We ran PBEsol on NiAs-type SnCu (space group P63/mmc) and found that its minimum optical phonon frequency ω_min at the Γ point (imaginary modes negative) is 115.2 cm^-1. We ran PBE on CoPtNi2Si4 (space group P2_1/m, monoclinic) (ε_biax = +0.8% in the (001) plane) and found that its DOS near EF (about ±0.4 eV) is 0.308 states/eV per atom, its E(ε) − E(0) is 1.516 meV atom⁻¹ and its mean biaxial stress (tension positive) is 2.369 GPa. When W3MoO12 (space group P4/mmm, tetragonal) (under +1.12% shear between [100] and [001]) is calculated with PET-MAD-S 1.6 (machine-learned potential), the E(ε) − E(0) is 0.340 meV atom⁻¹ and the shearing stress is 0.706 GPa. We ran MACE-MPA-0 (machine-learned potential) on a 2D sheet of NbWS4 (+2.4% in-plane biaxial strain) and found that its minimum optical phonon frequency ω_min at the Γ point (imaginary modes negative) is 101.5 cm^-1. When ZrSi2O6 (space group C222) (-4.5% biaxial strain in the (100) plane, other dimensions held) is calculated with PBEsol, the computed lowest direct bandgap is 5.144 eV. When lanthanum orthoniobate (LaNbO4) (space group Pmc2_1, orthorhombic) (cell parameters taken from YNbO4) is calculated with PBE, the average electron effective mass is 2.67 mₑ. We ran PBEsol on β-GaAlO3 (-1.6% [100] uniaxial strain) and found that its computed lowest direct bandgap is 3.607 eV. Measurements on GaAlO3 (alloy, R-3c) find a band gap of 6.45 eV (film, XPS energy-loss onset). We ran PBEsol on MgZn2O3 (space group P6_3mc, hexagonal) and found that its volumetric mass density is 4.746 g cm⁻³, its mean nearest-neighbour distance is 1.972 angstrom, its a-axis lattice constant is 3.255 angstrom and its c-axis length is 15.49 angstrom. We ran PBE on CaF2-type cobalt disilicide and found that its C44 is 85.09 GPa, its Poisson's ratio from the Hill-averaged bulk and shear moduli is 0.339, its longitudinal sound velocity vl (polycrystalline) is 7.331 km/s, its polycrystalline shear wave velocity is 3.621 km/s and its Debye temperature from elastic constants is 515.8 K. When CoSi2 (Fm-3m) is measured, the C44 is 84 GPa (single crystal, 298 K, ultrasonic) and the Debye temperature is 510 K. When SnSi4Ge5 (space group I-4) is calculated with GLLB-SC (remark: doubtful), the average electron effective mass is 0.27 mₑ. When Al4C2Sn (space group R3m, rhombohedral) is calculated with PET-MAD-S 1.6 (machine-learned potential) (remark: without LO-TO splitting), the ω_max(Γ) is 816 cm^-1. When a sheet of W2MoTe2SSe3 (+0.75% biaxial strain in its plane) is calculated with CHGNet 0.3.0+D3(BJ) (machine-learned potential), the E(ε) − E(0) is 1.078 meV atom⁻¹ and the avg. in-plane σ2D (tension > 0) is 0.765 N/m. When LaNiAl (space group Pnma, orthorhombic) is calculated with PBE, the mean atomic volume is 20.0 A^3/atom. We ran PBEsol on BaTiO2S (space group P4/mmm, tetragonal) and found that its direction-averaged hole mass mh (harmonic mean) is 0.591 mₑ. When γ-trisilicon tetranitride (ε_biax = +0.5% in the (001) plane) is calculated with CHGNet 0.3.0 (machine-learned potential), the mean atomic volume is 8.5 A^3/atom. In the lab, unstrained Si3N4 (P63/m) shows a volume of 10.40 Å³/atom (295 K, diffraction). When Ag5AsBr2 (space group R-3m, rhombohedral) (P = 1.5 GPa) is calculated with vdW-DF-cx, the DOS near EF (about ±0.2 eV) is 0.224 states/eV per atom. When 3R-molybdenum(IV) sulfide is calculated with SevenNet-l3i5+D3(BJ) (machine-learned potential), the minimum optical phonon frequency ω_min at the Γ point (imaginary modes negative) is 249.0 cm^-1. We ran LDA on ZnNiO2 (space group R-3m, rhombohedral) and found that its mean atomic volume is 9.0 A^3/atom. When AgCu7O4 (space group P2/m, monoclinic) is calculated with MACE-MPA-0 (machine-learned potential), the mean atomic volume is 13.8 A^3/atom. When MnVAsP (space group P3m1, trigonal) (P = 1.5 GPa) is calculated with optB86b-vdW, the DOS near EF (about ±0.2 eV) is 0.721 states/eV per atom, the ⟨vF⟩ is 2.246 10⁵ m/s, the spin polarization near the Fermi level is 0.49 % and the largest on-site spin moment is 1.763 Bohr magnetons. We ran TPSS on bismuth antimonate (BiSbO4) (space group P-4m2, tetragonal) (P = 4 GPa) (remark: doubtful) and found that its DOS near EF (about ±0.2 eV) is 0.203 states/eV per atom. We ran MACE-MPA-0 (machine-learned potential) on Cr3Si (space group Pm-3n) and found that its E_f is -0.33 eV atom⁻¹. Experimentally, it has a formation enthalpy of -30 kcal/mol (298 K). When h-MgO (space group P63/mmc) (started as P63/mmc) is calculated with GW (G0W0@PBE), the computed lowest direct bandgap is 5.840 eV. As measured, MgO (Fm-3m) has a band gap of 7.8 eV. When chalcopyrite magnesium silicon nitride (ε_biax = -1.2% in the (001) plane) is calculated with r²SCAN+D4, the E(ε) − E(0) is 1.834 meV atom⁻¹ and the mean biaxial stress (tension positive) is -2.276 GPa. We ran PBE on Cr5Pd15C (space group P4/mmm, tetragonal) and found that its a-axis lattice constant is 3.999 angstrom and its c-axis length is 19.43 angstrom. We ran PBE on KYS2 (space group R-3m, rhombohedral) (P = 3 GPa) (remark: without LO-TO splitting) and found that its ω_max(Γ) is 280 cm^-1. When half-Heusler titanium cobalt antimonide (P = 2 GPa) is calculated with rev-vdW-DF2, the average electron effective mass is 2.20 mₑ. When SnGe13 (space group Cm, monoclinic) is calculated with SevenNet-l3i5 (machine-learned potential), the polycrystalline shear modulus in the Voigt-Reuss-Hill approximation is 24.09 GPa and the aggregate Young's modulus Y (VRH) is 63.38 GPa. We ran PBEsol on SnWS5 (space group C2) and found that its E_f is -0.22 eV atom⁻¹. We ran AM05 on CsAuTe (space group Pmma, orthorhombic) (ε_biax = -2.4% in the (001) plane) and found that its computed electronic band gap is 0.99 eV. We ran LDA on B2NP (space group Amm2, orthorhombic) and found that its direction-averaged hole mass mh (harmonic mean) is 0.479 mₑ. When SnPtS2Se2 (space group Pm, monoclinic) (+1.2% [010] uniaxial strain) is calculated with PBE+D3(BJ), the E(ε) − E(0) is 1.033 meV atom⁻¹ and the uniaxial tensile stress (negative in compression) is 1.266 GPa.